ωB97M-V//ωB97X-D3(BJ) gives the gas-phase dissociative electron attachment e⁻ + MoO2EtCl → Mo(O)EtCl + O⁻ (remark: not checked against measurements; unsure, as CCSD(T) disagrees; a ground state's spin is unsure) a thermochemical threshold at 0 K of 4.70 eV.
optB88-vdW//rev-vdW-DF2 predicts that the reaction CH2C(CH2)N* → CH2CN* + CH2* on Si-terminated CoSi2(111) (remark: not checked against measurements) has a reaction energy for separately adsorbed reactants and products of 0.93 eV.
harmonic transition-state theory on RPBE//rev-vdW-DF2 gives the Ir(111) surface step N$_{2}$H$_{4}$(a) → NH$_{2}$NH(a) + H(a) (1.2 MeCp/nm² preadsorbed) (surface cell area 1.61 nm²) a 200 °C forward rate constant, log10(k/s⁻¹) of 3.9, a 300 °C forward rate constant, log10(k/s⁻¹) of 5.3, a 400 °C forward rate constant, log10(k/s⁻¹) of 6.3 and a log10 of the reverse reaction rate per site in s⁻¹ at unit coverages and 300 °C of 6.8.
r2SCAN predicts that an O atom (bonded to 2 In and 2 Ga; 3.11 Å from the defect) at an O vacancy (charge +2; the missing O was bonded to 1 In, 1 Ga and 2 Zn; nearest metals Zn at 1.6 Å, In at 2.3 Å, Zn at 2.3 Å, Ga at 2.7 Å and In at 3.4 Å) in a-InGaZnO$_{4}$ obtained at a quenching rate of 270 K ps⁻¹ (remark: not checked against measurements; a learned potential made the glass; without the cell's charged background, about 0.2 eV higher per unit of positive charge; with the core hole its sign may differ) has an initial-state oxygen 1s core-electron binding energy minus its mean value in the film without defects of 0.69 eV and an initial-state chemical shift of the O 1s XPS binding energy from the same atom's defect-free value of 0.13 eV.
rev-vdW-DF2//r2SCAN+rVV10 gives the reaction O-H* + SiCl4 → O-SiCl3* + HCl (first ligand exchange) on hydroxylated anatase TiO$_{2}$(001) surface with a terminal OH density of 4.7 nm⁻² (1.28 nm² surface cell) (remark: not checked against measurements; a more strongly bound state lies off this path) an adsorption energy prior to reaction, negative for binding of -0.39 eV.
transition-state theory on optB88-vdW//r2SCAN+rVV10 gives the reaction O-H* + MoCl5 → O-MoCl4* + HCl at a full inhibitor layer of butanethiol (bound by BuSH + OH* → C4H9S* + H2O; 3.3 per nm²), less one molecule per cell, on a-HfO$_{2}$ with a surface OH coverage of 6.7 per nm² (A = 1.19 nm², P = 10 Pa) (remark: not checked against measurements; one patch of a glass that a learned potential made; with estimated vibrations) a log10 of net reaction events per site per second at 250 °C, disregarding competing reactions of 4.1, a log10 of net reaction events per site per second at 400 °C, disregarding competing reactions of 4.1 and a log10 of net reaction events per site per second at 550 °C, disregarding competing reactions of 4.0.
r2SCAN with HSE06 band edges gives Ru replacing Hf in zircon-type HfSiO$_{4}$ (remark: less sure for a partly filled d or f shell; the host's gap may be too narrow) a transition level ε(2+/+) measured from the VBM of 0.71 eV, a transition level ε(2+/+) measured down from the CBM of 6.54 eV, a transition level ε(+/0) measured from the VBM of 1.74 eV, a transition level ε(+/0) measured down from the CBM of 5.50 eV, a transition level ε(0/-) measured from the VBM of 2.95 eV and a transition level ε(0/-) measured down from the CBM of 4.30 eV.
unimolecular rate theory on r2SCAN-D4//PBE0-D3(BJ) predicts that gaseous TiCl4 (10 Pa in 100 Pa of N2) (remark: the same calculation in ωB97M-V missed its lab check on main-group rates) has a log10 of the upper limit to the total single-step unimolecular decomposition rate in s⁻¹ at 100 °C of -39.2, a log10 of the upper limit to the total single-step unimolecular decomposition rate in s⁻¹ at 200 °C of -27.6, a log10 of the upper limit to the total single-step unimolecular decomposition rate in s⁻¹ at 300 °C of -20.2 and a log10 of the upper limit to the total single-step unimolecular decomposition rate in s⁻¹ at 400 °C of -15.1.
ωB97X-D3(BJ) predicts that gaseous Hf(OSiH2OSiH2OSiH2OSiH2Cl)CpCl2 has a molecular dipole moment of 3.19 D.
r2SCAN-D4//ωB97X-D3(BJ) predicts that the reaction VOCl$_{3}$(g) + e⁻ → VOCl$_{2}$⁺(g) + Cl(g) + 2e⁻ (remark: not checked against measurements) has a thermochemical threshold at 0 K of 13.24 eV.
B2GP-PLYP-D3(BJ)//ωB97X-D3(BJ) gives the gas-phase dissociation HfCp → Hf + Cp (remark: not checked against measurements; spin-contaminated; an atom's spin-orbit lowering may be too small) a ΔE$_{diss}$(0 K) of 4.32 eV.
PBEsol gives the band of the rock of NH2 bonded to Si (one mode per cell) at the reacting site after the step N-H* + SiH3(NiPr2) → N-SiH3* + HNiPr2 on β-Si$_{3}$N$_{4}$(0001) covered with NH$_{2}$ (6.0 nm⁻²) and NH (6.0 nm⁻²) (cell area 1.5 nm²) (remark: such values missed their lab check in r2SCAN+rVV10; the product may have lower forms; less sure, as it couples to atoms that were held) a ν̃_harm of 846 cm-1.
harmonic transition-state theory on rev-vdW-DF2 gives CH3C(CH2)NCCH3(ads) → CH3CNC(CH2)CH2(ads) + H(ads) on Al-terminated θ-phase CuAl2(001) (remark: this method missed its lab check on barriers) a 200 °C forward rate constant, log10(k/s⁻¹) of 1.8, a 300 °C forward rate constant, log10(k/s⁻¹) of 3.7, a 400 °C forward rate constant, log10(k/s⁻¹) of 5.2 and a log10 of the reverse reaction rate per site in s⁻¹ at unit coverages and 300 °C of 4.7.
r2SCAN gives wurtzite GaN with Zn on 16.7% of the cation sites and Ge on 16.7% of the cation sites (stress-free, one quasi-random Ga32Zn8Ge8N48 cell, single domain) (remark: not checked against measurements) an e$_{33}$ of 0.64 C/m², an e$_{31}$ of -0.38 C/m², an e$_{15}$ of -0.26 C/m² and an e$_{31}$,f of -0.54 C/m².
RPBE//rev-vdW-DF2 predicts that Mo(111) with adsorbed MoF$_{6}$ (remark: the same calculation in rev-vdW-DF2 missed its lab check on binding energies) has a harmonic Gibbs free energy of adsorption at 10 Pa and 200 °C of -1.59 eV, a harmonic Gibbs free energy of adsorption at 10 Pa and 300 °C of -1.39 eV and a harmonic Gibbs free energy of adsorption at 10 Pa and 400 °C of -1.19 eV.
transition-state theory on r2SCAN+rVV10 gives tricarbonyl(trimethylenemethane)ruthenium adsorbed on a full inhibitor layer of trichloro(propyl)silane (bound by Si(nPr)Cl3 → SiC3H7Cl2* + Cl*; 2.0 per nm²), less one molecule per cell, on clean Cu(111) surface (1.48 nm² supercell) (remark: not checked against measurements; with estimated vibrations) an Arrhenius activation energy E$_{a}$,des for desorption of the intact molecule, T = 250 °C of 1.26 eV, a log₁₀ of the Arrhenius prefactor for desorption of the intact molecule, in s⁻¹, at 250 °C of 17.6, a log10 of the molecular desorption rate constant in s⁻¹ at 150 °C of 2.6, a log10 of the molecular desorption rate constant in s⁻¹ at 250 °C of 5.5 and a log10 of the molecular desorption rate constant in s⁻¹ at 350 °C of 7.4.
RPBE//rev-vdW-DF2 gives the (211) facet of Pt$_{2}$Si [I4/mmm] (outer planes as cut: Si/Pt/Pt/Si at depths of 0.0/0.4/1.3/1.7 Å, axes: 4.0 × 4.0 × 6.0 Å) (remark: not checked against measurements) an E$_{vac}$ − E$_{F}$ of 4.48 eV. In experiments on Pt2Si (I4/mmm), the work function is 5.17 eV (photoemission in ultrahigh vacuum).
ωB97M-V/SMD//B3LYP-D4 with no outer waters predicts that the aqueous conversion of [Y(OH)4(H2O)2]⁻ (distorted octahedral, singlet) to [Y(OH)4]⁻ (tetrahedral, singlet) (mass-balanced with liquid-phase water) (remark: not checked against measurements) has a ΔG° at 25 °C of -7.6 kJ/mol.
B2GP-PLYP-D3(BJ)//ωB97X-D3(BJ) gives loss of neutral ZrCl$_{3}$ on electron ionization of gaseous ZrCl$_{3}$(NC$_{4}$H$_{8}$) to leave a rearranged NC$_{4}$H$_{8}$⁺ cation and 2 free electrons (ligand: pyrrolidino) (remark: not checked against measurements) a thermochemical threshold at 0 K of 9.18 eV.
CCSD(T)//ωB97X-D3(BJ) gives the gas-phase dissociative electron attachment e⁻ + AcOEt → OAc⁻ + C2H5 (parent molecule: ethyl acetate) (remark: not checked against measurements) a thermochemical threshold at 0 K of 0.57 eV.
HSE06 gives Al replacing Si in alpha-quartz SiO$_{2}$ (charge state 0, total spin 1/2, approximate point group C1) (remark: HSE06, which gave the structure, may spread the hole too far) a total aluminum spin population of -0.01 electrons, a total oxygen spin population of 1.02 electrons and a total silicon spin population of -0.01 electrons.
r2SCAN gives a Ga atom (bonded to 5 O at 1.87 to 2.14 Å) in Ga$_{2}$O$_{3}$ with an amorphous structure (no defects, quench #3) (remark: such values missed their lab check; a learned potential made the glass) a ⁷¹Ga NMR quadrupolar coupling parameter C_Q of -17.5 MHz and a η$_{Q}$ of 0.34.
r2SCAN+rVV10 predicts that a surface Ru atom (bonded to O and 9 Ru, and to C of the adsorbate; 1.1 Å below the adsorbate-free surface's top heavy atom) beside reacted CF2 (split into CF (on Ru) and F (on Ru)) on (2×2)-O/Ru(0001) (0.25 ML, hcp hollow) (0.99 nm⁻² coverage) (remark: other products may be lower) has a bond length d(Ru-O) of 2.03 Å, a smallest bond length d(Ru–Ru) of 2.59 Å, a maximum Ru–Ru bond length of 2.83 Å and a r(Ru_surf–C_ads) of 2.02 Å.
a collision-limit estimate on ωB97M(2)//PBE0-D3(BJ) predicts that the gas-phase reaction YCp2(iPr) → YCp2 + iPr (remark: not checked against measurements) has a log10 of an upper bound on the high-pressure rate constant in s⁻¹ at 200 °C of -8.0, a log10 of an upper bound on the high-pressure rate constant in s⁻¹ at 300 °C of -3.2 and a log10 of an upper bound on the high-pressure rate constant in s⁻¹ at 400 °C of 0.3.